When Nowotny–Juza LiZnN ((110) biaxial strain, ε = +1.6%) is calculated with r2SCAN+D3(BJ), the calculated band gap is 0.92 eV. In experiments on unstrained LiZnN (F-43m), the band gap is 1.91 eV (at an unstated temperature).
We ran DFT-r2SCAN on wurtzite ZnTe (P63mc) and found that its calculated band gap is 1.90 eV. Experimentally, ZnTe (P63mc) has a band gap of 2.3 eV (nanostructure, micro-photoluminescence of single nanowires at room temperature).
When ordered AlP0.5As0.5 (R3m) ((0001) biaxial strain, ε = -1.5%) is calculated with GLLB-SC, the calculated band gap is 2.21 eV.
We ran LDA (VWN) on γ-TiH (P42/mmc) ((001) biaxial strain, ε = +3%) and found that its calculated band gap is 0.00 eV.
When a nanosheet of NbZrS2Te2 is calculated with DFT-r2SCAN, the calculated band gap is 0.00 eV.
When La2ScAlO6 (P4/mmm) (under 6 GPa pressure) is calculated with DFT-HSE06, the calculated band gap is 4.37 eV.
When Pb2ZrTiO6 (Pmm2) is calculated with DFT-HSE06, the calculated band gap is 3.43 eV.
When TaWAl6 (C2/m) is calculated with DFT-PBEsol, the calculated band gap is 0.00 eV.